When cubic Ac4 As3 Br1 (Pm-3m, no. 221) is calculated with r²SCAN, the electrical resistivity due to phonon scattering at room temperature in the direction of highest conductivity, calculated with r²SCAN is 29.49 μΩ-cm, the ρ_max/ρ_min over crystal directions in r2SCAN is 1, the ρph(77 K) from Ziman's formula with r2SCAN is 5.96 μΩ-cm, the temperature coefficient of resistivity (TCR) due to electron-phonon scattering at room temperature, calculated with r2SCAN is 0.35 % per K, the Drude relaxation time at room temperature (r2SCAN) is 11.3 fs and the unscreened plasma frequency ωp from the r²SCAN functional is 3.83 eV.
We ran r²SCAN on tetragonal H2 Li2 Pt1 (I4/mmm, no. 139) and found that its density is 7.07 g/cm³, its ΔE vs. competing phases is -30 meV per atom and its electronic DOS g(EF) is 0.09 per eV per atom.
When orthorhombic ordered PtGa0.5Al1.5 (Immm, no. 71) is calculated with r²SCAN+rVV10, from the optical spectrum, the ħω_p (Drude) is 6.53 eV.
We ran G0W0@r²SCAN on orthorhombic ordered K2Mg0.5Zn0.5O2 (I222, no. 23) and found that its smallest direct quasiparticle gap from G0W0 on top of r2SCAN is 5.11 eV and its difference between the direct and fundamental band gaps (G0W0 from r2SCAN) is 0.08 eV.
We ran r²SCAN on Zn2SiSe4 (I-4) and found that its mean atomic volume is 23.3 Å³/atom.
We ran r²SCAN on Th2Te (P63/mmc) and found that its mean atomic volume is 34.4 Å³/atom.
We ran G0W0@r²SCAN on trigonal Ag2 Cs3 Li1 Te3 (P3m1, no. 156) (start: r²SCAN) and found that its smallest direct quasiparticle gap from G0W0 on top of r2SCAN is 1.85 eV and its difference between the direct and fundamental band gaps (G0W0 from r2SCAN) is 0.00 eV.
We ran r²SCAN on tetragonal Ba1 Cu2 (I41/amd, no. 141) and found that its mean atomic volume is 24.4 Å³/atom.
When tetragonal Mo2 N1 Sc1 (P4/nmm, no. 129) is calculated with r²SCAN, the mean atomic volume is 13.8 Å³/atom.
When monoclinic Cl5 Li3 Nb1 O1 (P2/m, no. 10) is calculated with derived from perturbation theory for the dielectric response (r²SCAN), the maximum principal refractive index n_max is 2.07 and the maximum principal value of the niobium Born effective charge tensor is 10.04 e.
When WSb2O6 (Pc) (gap: HSE06, wavelength: 1310, thickness: 500) is calculated with r²SCAN with independent particles and HSE06's gap, at long wavelengths, the n(0) (IPA) is 2.30 and the IPA birefringence Δn(0) in the static limit is 0.147. Experiment gives WSb2O6 (tungstibite, P21212) a refractive index of 2.285 (single crystal, at 589 nm, least principal value).
When NaTaWB6 (R3m) is calculated with r²SCAN, the mean atomic volume is 9.0 Å³/atom.
We ran r²SCAN on tetragonal F16 Zr5 (P4/nnc, no. 126) and found that its mean atomic volume is 11.6 Å³/atom.
When BrF3 (P212121) is calculated with r²SCAN+rVV10, the mean atomic volume is 15.2 Å³/atom. Measurements on BrF3 (Cmc21) find a volume of 16.07 Å³/atom (diffraction).
We ran anisotropic Eliashberg theory in PBEsol on rhombohedral Ba2 Pd1 (R-3m, no. 166) and found that its anisotropic Eliashberg Tc is 0.0 K.
We ran r²SCAN on orthorhombic Ge1 Ni2 Sr6 Zn1 (Pmm2, no. 25) and found that its density is 3.56 g/cm³, its ΔE vs. competing phases is 46 meV per atom, its E_coh is 2.76 eV atom⁻¹ and its electronic DOS g(EF) is 0.71 per eV per atom.
We ran isotropic Eliashberg theory in r²SCAN on rhombohedral Au1 Ga2 Li2 (R-3m, no. 166) and found that its Tc obtained from the isotropic Eliashberg equations with the r²SCAN functional is 0.0 K.
We ran r²SCAN+rVV10 on orthorhombic Al1 As2 Rb1 (Fmmm, no. 69) and found that its mean atomic volume is 28.7 Å³/atom.
When hexagonal Au1 Ba1 Si1 (P63/mmc, no. 194) is calculated with GGA-PBEsol, the phonon-limited electrical resistivity at room temperature in the lowest-resistivity direction is 25.86 μΩ-cm, the resistivity anisotropy ρ_max/ρ_min is 7.03, the resistivity due to phonon scattering at 77 K, calculated with Ziman's formula is 6.63 μΩ-cm, the temperature coefficient of the phonon-limited resistivity at room temperature is 0.36 % per K, the Drude relaxation time at room temperature is 6.4 fs and the DFT-PBEsol intraband plasma frequency is 4.58 eV.
When B2O3 (P61) is calculated with r²SCAN, the low-frequency dielectric constant is 6.8. Measurements on B2O3 (amorphous) find a static permittivity of 3.2 (trace sodium oxide impurity).
When tetragonal N2 Sr2 Zn1 (I4/mmm, no. 139) is calculated with HSE06, the assured DOS mass md* for holes from HSE06 is 2.10 m₀, the smallest HSE06 direct gap between the first and second conduction bands near the band edge (up to 5 eV) is 1.48 eV, the HSE06 mean effective mass m* of the heavier charge carrier is 1.08 m₀ and the electron–hole directional contrast (HSE06) is 28.7.
When TlLuW2O8 (P-3m1) is calculated with r²SCAN, the high-frequency dielectric constant ε∞ is 3.10, the frequency of the lowest Γ-point optical mode is 21 1/cm and the maximum zone-center phonon frequency with LO-TO splitting is 1005 1/cm.
When trigonal As2 La1 Zn2 (P-3m1, no. 164) is calculated with phonons alone in PBEsol, at 300 K, the electron mean free path λ (300 K) is 4.4 nm.
We ran r²SCAN+rVV10 on sylvanite (AgAuTe4) and found that its net spin moment is 0.00 Bohr magnetons per atom.
We ran PET-OMAD, Reuss's bound at 300 K, on a structure that the potential relaxed and DFT didn't on Cu2In3Sn (Fmm2) and found that its KR (300 K, MLIP) is 62.1 GPa.
We ran r²SCAN on monoclinic B3 Ca3 La2 O12 Y1 (C2, no. 5) and found that its formation energy from the elements is -3.31 eV atom⁻¹.
We ran GGA-PBE on orthorhombic B6 Ce1 Co2 (Immm, no. 71) and found that its density is 6.62 g/cm³, its ΔE vs. competing phases is 31 meV per atom, its E_coh is 6.27 eV atom⁻¹ and its electronic DOS g(EF) is 0.75 per eV per atom.
We ran HSE06 on RbTlAl2Te4 (I422) and found that its calculated Eg^dir is 2.91 eV.
We ran HSE06 on monoclinic C1 Ca1 I3 N1 S1 (P21, no. 4) and found that its calculated Eg^dir is 2.05 eV.
When orthorhombic ordered MnSe0.75S0.25 (Pmm2, no. 25) is calculated with r²SCAN+rVV10, the maximum local moment m_max is 4.28 Bohr magnetons, the spontaneous magnetization is 0.00 T and the E(lowest non-FM order) − E(FM) is -201 meV per magnetic atom.
We ran HSE06+D3 on monoclinic P2 S6 Zn2 (C2/m, no. 12) and found that its formation energy from the elements is -0.53 eV atom⁻¹.
We ran r²SCAN on LiCuGeS3 (Cmc21) and found that its mean atomic volume is 19.3 Å³/atom.